Formula	Space group	Case	Theory	Mean atomic volume [Å3/atom]	experiment
2H-aluminium nitride	-	-	BLYP	11.0	volume = 10.43 Å³/atom (diffraction)
rock-salt BaSe	Fm-3m	-	optB88-vdW	37.3	volume = 35.94 Å³/atom (diffraction)
rock salt strontium monotelluride	-	-	GGA-PBE	37.9	-
fluorite-type cobalt disilicide	Fm$\bar{3}$m	at 15 GPa	r²SCAN	11.7	CoSi2 (Fm-3m) at ambient pressure: volume = 12.87 Å³/atom (diffraction)